Simulation summary

| compound | symmetry | case | expt. | theory | remark | calculated band gap Eg [eV] |
|---|---|---|---|---|---|---|
| InGaP₂ | No. 156 | +3% biaxial strain in the (0001) plane | unstrained InGaP2 (phase not stated): band gap = 1.8 eV | vdW-DF | doubtful: the gap is so narrow that the bands may be crossed or inverted | 0.13 |
| cubic BaTiO3 | Pm-3m | - | band gap = 3.41 eV (thermal gap from high-temperature equilibrium conductivity (above 600 C), conductivity minimum vs PO2) | GW (G0W0@PBE) | - | 2.92 |
| VPtNi | No. 44 | - | - | DFT-PBEsol | - | 0.00 |
| Ge3Si3N8 | Pm | +1.5% uniaxial strain along [100], other dimensions held | - | DFT-PBEsol | - | 3.14 |
| BaAl₂ZrO₆ | No. 123 | - | - | DFT-PBEsol | - | 1.67 |
| Ge4Si3C | P3m1 | - | - | optB88-vdW | - | 0.00 |
| AuGaNBr | No. 160 | on the lattice of AuGaNCl | - | vdW-DF | - | 0.00 |
| RuV₃O₈ | No. 47 | - | - | DFT-r2SCAN | doubtful | 0.00 |
| GeSi₂N₄ | No. 74 | -0.8% biaxial strain in the (001) plane | - | HSE06@PBE | - | 3.19 |
| Al₃GaO₆ | No. 8 | +3% biaxial strain in the (010) plane | Al3GaO6 (alloy, R-3c): band gap = 7.88 eV (film, XPS energy-loss onset) | HSE06@PBE | - | 5.00 |
| WSiGe | P3212 | +0.75% uniaxial strain along [0001] | - | r2SCAN+D3(BJ)-ATM | doubtful: the gap is so narrow that the bands may be crossed or inverted | 0.06 |
| In₂NBr | No. 160 | at 4 GPa | - | LDA (VWN) | - | 0.36 |
| Nb₄Al₃C₆ | No. 194 | - | - | DFT-r2SCAN | - | 0.00 |
| Al₃InN₄ | No. 215 | - | - | GW (G0W0@PBE) | - | 3.65 |
| Sr₂MgMoO₆ | No. 87 | +2.4% uniaxial strain along [100] | unstrained Sr2MgMoO6 (I4/m): band gap = 2.7 eV (powder, diffuse reflectance) | HSEsol | - | 3.50 |
| wurtzite GaN | - | - | band gap = 3.4 eV (hexagonal) | SCAN | - | 2.21 |
| MgCd2O3 | P-3m1 | +2% biaxial strain in the (0001) plane | - | DFT-PBEsol | - | 0.51 |
| Cu₆TaNbTe₈ | No. 111 | +1.6% biaxial strain in the (110) plane | - | DFT-PBEsol | - | 0.94 |
| 1T-HfS₂ | - | - | band gap = 2.02 eV (300 K, transmittance and thermoreflectance) | DFT (LDA) | - | 0.60 |
| BaHfH₆ | No. 166 | - | - | AM05 | - | 0.00 |
| InSbS₄ | No. 65 | on the lattice of InSbSe4 | - | DFT-PBEsol | - | 0.00 |
| OsRuAs₄ | No. 10 | -1.5% uniaxial strain along [001] | - | DFT-PBE | - | 0.45 |
| In₂GaAlN₄ | No. 7 | +1.6% biaxial strain in the (001) plane, other dimensions held | - | HSE06@PBE | - | 1.78 |
| In₂PAs | No. 115 | +1% uniaxial strain along [100] | - | PBE+D3(BJ) | doubtful: so small a gap may close between the k-points | 0.06 |
| Ni₂CuIn | No. 38 | - | - | LAK | - | 0.00 |
| RuCoAl₂ | No. 123 | on the lattice of RuRhAl2 | - | WC | - | 0.00 |
| TlAlF₄ | No. 123 | +1.5% uniaxial strain along [001] | - | DFT (LDA) | - | 4.02 |
| zinc-blende AlP | No. 216 | +3% biaxial strain in the (111) plane | unstrained AlP (zincblende, F-43m): band gap = 2.41 eV (298 K, indirect) | DFT-r2SCAN | - | 1.69 |
| Sr₂NI | No. 166 | - | - | HSE06@PBE | - | 2.98 |
| RbLiTa2O6 | Amm2 | -3% biaxial strain in the (001) plane, other dimensions held | - | HSE06@PBE | - | 4.29 |
| Na₃In₂Cl₅ | No. 12 | on the lattice of Na3Ag2Cl5 | - | PBE0@PBE | - | 3.68 |
| WC-type NbN | P-6m2 | at 8 GPa | NbN (phase not stated) at ambient pressure: band gap = 0 eV (a metal, no gap) | DFT-PBE | - | 0.00 |